Computed values

Formula & Symmetry & System & Method & Remark & Result & experimental value \\
\hline
SnCu2Ag & Fm-3m & +4.5% isotropic strain within the (111) plane & LDA (VWN) & doubtful & Fermi velocity averaged over the Fermi surface 10.14 10⁵ m/s & - \\
fluorite-type CoSi2 & - & - & PBE & - & B0 179 GPa & CoSi2 (Fm-3m): bulk modulus = 158 GPa (298 K, 660 A film on Si(100), from fitted C11 and C12, Brillouin scattering) \\
Ga4In2As5Sb & P3m1 & -2% axial strain in the [11-20] direction & PBEsol & - & strain energy 2.963 meV/atom; uniaxial stress (tension positive) -1.753 GPa & - \\
cotunnite-type SrH2 & - & - & PBE0@PBE & - & calculated Eg (direct) 5.673 eV & - \\
PbZr & Pm-3m & - & PBEsol & - & cell volume per atom 23 Å3/atom & - \\
CoRhMn2Ge2 & P-6m2 & - & PET-OMat-S (machine-learned potential) & - & cell volume per atom 13 Å3/atom & - \\
CuLiBr2 & P-4m2 & +0.75% isotropic strain within the (001) plane & r2SCAN+D3(BJ) & - & strain energy 0.165 meV/atom; average in-plane normal stress (+ tensile, − compressive) 0.164 GPa & - \\
AlGaIn2As4 & Pmm2 & +3.6% shear deformation between [100] and [001] & SCAN & - & calculated band gap 0.3 eV & - \\
NbTaSc2O8 & Immm & using the Lu2TaNbO8 cell parameters & r2SCAN & - & calculated Eg (direct) 2.612 eV & - \\
Zr2TiY & P3m1 & - & PBEsol & - & calculated band gap 0.0 eV & - \\
In2BAs3 & P3m1 & using the Ga2BAs3 cell parameters & PBE & - & electronic DOS in a window of about ±0.2 eV centered on the Fermi energy 0.081 states/eV per atom & - \\
Nb2TaN3 & Cm & - & PBE & - & a-axis lattice constant 7.720 Å; b 2.957 Å; unit-cell parameter c 5.880 Å; crystallographic density Dx 10.35 g/cm^3; mean nearest-neighbour distance 2.230 Å; cell angle beta (conventional cell) 102.1 degrees & - \\
ordered Sn0.75Si0.25C & P-43m & - & PET-OMat-S (machine-learned potential) & - & cell volume per atom 15 Å3/atom & - \\
MgPd & Pm-3m & using the PdAl cell parameters & PBE & - & calculated band gap 0.0 eV & - \\
Ba3O2Se & P-3m1 & on the lattice of Sr3O2Se & HSEsol & - & calculated band gap 1.8 eV & - \\
GaSb & - & +1% isotropic strain within the (001) plane & PET-MAD-S 1.6+D3(BJ) (machine-learned potential) & - & cell volume per atom 29 Å3/atom & - \\
Li4Hg2SiGeO8 & Pm & - & PBEsol & - & Hg-site bond length averaged over the 4 nearest neighbours 2.256 Å & - \\
Bi4Pb7Se13 & C2/m & - & r2SCAN+rVV10 & - & harmonic average of the effective mass of holes over crystal directions 0.676 m₀ & - \\
In4SbBi3 & I4mm & - & PET-OMAD-S (machine-learned potential) & - & cell volume per atom 29 Å3/atom & - \\
L10 GaTi & - & +2.4% isotropic strain within the (001) plane & PBEsol & doubtful & lattice strain Δd/d0 of the (001) planes -2.308 % & - \\
ordered In0.5Al0.5P & P3m1 & - & PBEsol+D3(BJ) & - & B0 78 GPa & - \\
ordered Na0.75Li0.25I & P-43m & - & MACE-MPA-0 (machine-learned potential) & without LO-TO splitting & ω_max(Γ) 225 cm-1 & - \\
In4PbSiP4 & Amm2 & - & PBEsol & - & crystallographic density Dx 5.821 g/cm^3; mean nearest-neighbour distance 2.512 Å; a-axis lattice constant 10.79 Å; b 3.200 Å; unit-cell parameter c 13.53 Å; average In-site bond length (first coordination sphere) 2.722 Å & - \\
Ni3Sb4O6F6 & I-43m & - & PBE+U & - & cell volume per atom 14 Å3/atom & volume = 13.87 Å³/atom (293 K, diffraction) \\